[WC] WN in P63mc: formation energy from the elements = -0.21 eV per atom [measured: WN (phase not stated): formation enthalpy -24 kJ/mol, or -0.124 eV/atom]
[GW (G0W0 from PBE)] CaCl2 in Fm-3m: theoretical smallest valence-to-conduction band gap at the same k-point = 7.835 eV [measured: CaCl2 (Pnnm): band gap 10.5 eV (single crystal, XPS and quantum yield)]
[DFT-LDA] Al3GaO6 in Cm, -1.5% biaxial strain in the (010) plane: conduction-band effective mass = 0.36 m0
[MACE-MPA-0 (machine-learned potential)] B20 MnSi in P213, -2.4% biaxial strain in the (001) plane, other dimensions held: elastic strain energy = 18.41 meV/atom, average in-plane stress (σxx + σyy)/2 (tensile > 0) = -10.72 GPa
[r²SCAN] KScSn2O6 in P4/mmm, No. 123: mean atomic volume = 12.7 A^3/atom
[GGA-PBE] potassium metaniobate in Amm2, No. 38: unit cell dimension a = 3.983 Å, cell length b = 5.789 Å, lattice parameter c = 5.824 Å, density = 4.451 g/cm³, average nearest-neighbor distance ⟨dNN⟩ = 2.076 Å [measured: a = 4.007 Å (perovskite, on the paper's own axes), density 4.64 g/cm³ (298 K)]
[GGA-PBE] NaLiTa2O6 in R3: theoretical electronic band gap = 3.37 eV
[PET-MAD-S 1.6 (machine-learned potential)] GaGe in P63/mmc: mean atomic volume = 19.5 A^3/atom
[DFT-LDA] ordered Hg0.5Zn0.5Se0.5Te0.5 in P3m1, No. 156: formation energy from the elements = -0.21 eV per atom
[GFN1-xTB (tight binding)] GeSi2N4 in R3m, at 7.5 GPa: mean atomic volume = 9.1 A^3/atom
[revPBE] VTiNbO6 in Cm, No. 8 (remark: doubtful: it includes the strain energy of another functional's geometry): formation energy from the elements = -2.49 eV per atom
[PET-OMAD-S (machine-learned potential)] AgCuCl2 in R3m, at 1.5 GPa: lowest zone-center optical phonon frequency (negative if imaginary) = 18.33 cm-1
[GGA-PBEsol] Ca2OsH6 in Fm-3m, No. 225, (110) in-plane biaxial strain of -1%: lowest zone-center optical phonon frequency (negative if imaginary) = 174.0 cm-1
[MACE-MPA-0 (machine-learned potential)] PdAu in Pm-3m, No. 221: single-crystal elastic constant C11 = 145.3 GPa, single-crystal elastic constant C12 = 151.8 GPa, single-crystal elastic constant C44 = 86.62 GPa
[PET-OMat-S+D3(BJ) (machine-learned potential)] wurtzite zinc monosulfide (remark: without LO-TO splitting): ω_max(Γ) = 337 cm-1 [measured: ZnS (F-43m): highest zone-centre phonon 277.5 cm⁻¹ (16 K, Raman scattering)]
[HSE06@PBE] Al5InSb6 in P31m, No. 157: theoretical smallest valence-to-conduction band gap at the same k-point = 1.498 eV
[HSE] InGa2Al3As2P4 in P1: theoretical smallest valence-to-conduction band gap at the same k-point = 2.307 eV
[vdW-DF2] Ge6SiC3 in R3m, No. 160: average DOS within approximately ±0.2 eV of the Fermi level = 0.358 states/eV per atom
[GGA-PBEsol] ordered Hf0.75Zr0.25O2 in P1, No. 1, applied [010]–[001] shear of +1.5%: elastic strain energy = 0.805 meV/atom, shear stress = 1.508 GPa
[SevenNet-0 (machine-learned potential)] BiIn2GaS6 in R3, No. 146 (remark: without LO-TO splitting): ω_max(Γ) = 294 cm-1
[GGA-PBE] CoCuSi2 in Pmn2_1, No. 31: average DOS within approximately ±0.2 eV of the Fermi level = 0.399 states/eV per atom
[r2SCAN+D3(BJ)] AlBN2 in Pmm2, No. 25: unit cell dimension a = 2.751 Å, cell length b = 6.811 Å, lattice parameter c = 9.928 Å, density = 2.350 g/cm³, average nearest-neighbor distance ⟨dNN⟩ = 1.543 Å
[AM05] caesium iodide in Pm-3m, No. 221, lattice parameters set to CsBr values: theoretical smallest valence-to-conduction band gap at the same k-point = 3.938 eV [measured: unstrained CsI (Pm-3m): band gap 6.1 eV (300 K, Tl-activated scintillator)]
[GGA-PBE] Al4HfZrC5 in R3m, No. 160, (0001) in-plane biaxial strain of +0.8%: unit cell dimension a = 3.368 Å, lattice parameter c = 40.92 Å, density = 5.425 g/cm³, average nearest-neighbor distance ⟨dNN⟩ = 2.099 Å, distance from aluminum to the closest atom in its first coordination shell = 1.948 Å, largest Al–ligand distance in the first coordination shell = 2.182 Å
[GGA-PBE] tetragonal barium metatitanate, +3% biaxial (110) strain at constant perpendicular cell length: lowest zone-center optical phonon frequency (negative if imaginary) = -210.5 cm-1
[GGA-PBEsol] MnZn in Pm-3m, No. 221, (110) in-plane biaxial strain of -1%: mean atomic volume = 12.5 A^3/atom [measured: unstrained MnZn (Pm-3m): volume 14.47 Å³/atom (diffraction)]
[HSE] germanium(II) selenide, 2D form, uniaxially strained by +0.75% along a shortest lattice vector: ionization potential (IP) = 4.48 eV
[GGA-PBE] RbCaClI2 in P4/mmm, No. 123, at a pressure of 4 GPa: mean atomic volume = 35.8 A^3/atom
[PBE+U] InCu7O4 in P2/m, +1.5% biaxial strain in the (100) plane: direction-averaged hole mass mh (harmonic mean) = 0.862 m0
[r²SCAN] MgCd2S3 in P6_3mc, No. 186, (10-10) in-plane biaxial strain of -1%: mean atomic volume = 24.3 A^3/atom
[HSE06@PBE] GaBP2 in P3m1, No. 156: theoretical electronic band gap = 1.07 eV
[GGA-PBEsol] MgGeZnO3 in P3m1, No. 156: formation energy from the elements = -1.59 eV per atom